Simulation summary

When ordered Sn0.5Ge0.5O2(100) [Pmn21] (d_slab = 4.6 Å) is calculated with HSE06@PBE, the computed lowest direct bandgap is 1.495 eV.
When the Ag(Pt) defect (6-fold site) in BaPt5 [P6/mmm] (doped with 10% silver) is calculated with DFT (PBE) (remark: doubtful: the average over energy may be far from the value at the Fermi level itself, and can even change the other way), the electronic DOS in a window of about ±0.4 eV centered on the Fermi energy is 0.705 states/eV per atom.
When a sheet of graphite (C) [P63/mmc] (3 layers) is calculated with optB88-vdW, the E_vac − EF is 4.5 eV. In the lab, C (P63/mmc) shows a work function of 4.8 eV (film, 7 layers, Kelvin probe force microscopy in ultra-high vacuum).
When the V(Si)⁰ defect (site 1 of 11) in ordered Ge0.3125Si0.6875 [Pm] (supercell of 32 atoms, under silicon-rich conditions) is calculated with DFT-LDA (remark: doubtful: it includes the strain energy of another functional's geometry), the defect formation energy is 2.5 eV.
When Sn2PbSi(11-20) [R3m] (d_slab = 6.7 Å) is calculated with r2SCAN meta-GGA, the surface energy is 0.7 J m-2.
When the Ga(Sn) defect in SnGe4C [P3m1] (1-in-4 replacement) is calculated with r2SCAN meta-GGA, the unit-cell edge length a is 3.833 Å, the cell length c is 9.675 Å, the average distance from the dopant site to its 4 nearest neighbors is 2.404 Å and the ΔV_atom/V_atom is -2.812 %.
We ran PET-MAD-S 1.6 (machine-learned potential) on the (11-20) surface of TaCu [P-6m2] (8.4 Å film) and found that its surface energy is 1.9 J m-2.
We ran PBE+D3(BJ) on a free-standing 2D crystal of Ti2AsPCl2 [Pm] (1 ML) and found that its mean NN distance is 2.454 Å, its vertical height h between the lowest and highest atoms is 3.100 Å, its unit-cell edge length a is 3.440 Å and its unit cell dimension b is 5.957 Å.
We ran DFT (PBEsol) on the (11-20) surface of InGaPSb [R3m] (8.4 Å film) and found that its mean NN distance is 2.499 Å, its slab thickness d between the centres of the outermost atoms is 7.656 Å and its minimum interatomic distance is 2.367 Å.
When the V(Al)⁰ defect in Ba2AlTaO6 (barium aluminum tantalate) [Fm-3m] (simulation box of 40 atoms) is calculated with DFT (PBE) (remark: doubtful: the moment doesn't fit the electron count, so bands are partly filled on this k-mesh), the total spin moment per cell is 2.391 μB and the largest atomic spin magnetic moment is 0.286 μB.
When a free-standing 2D crystal of WSSe [P-3m1] (2-layer-thick film) is calculated with PBE+D3(BJ), the E_vac − E_VBM is 4.5 eV.
We ran DFT (PBE) on the P(Te) defect in MgTe (magnesium telluride) [Cmc21] (doped at 1 in 16, biaxially strained by +1.5% in the (10-10) plane) and found that its unit-cell edge length a is 4.676 Å, its unit cell dimension b is 7.714 Å, its cell length c is 7.611 Å, its average distance from the dopant site to its 4 nearest neighbors is 2.549 Å and its ΔV_atom/V_atom is -1.917 %.